Formula	Space group	Case	Functional	Remark	Result	observed
SnAs4Se7	P-3m1	-	HSE	doubtful	computed energy band gap 0.4 eV	-
C40H60N2O6	P-1	at 1 GPa	r²SCAN+D3(BJ)	-	computed minimum direct band gap 1.354 eV	C40H60N2O6 (P-1): optical gap = 1.91 eV (film, optical absorption)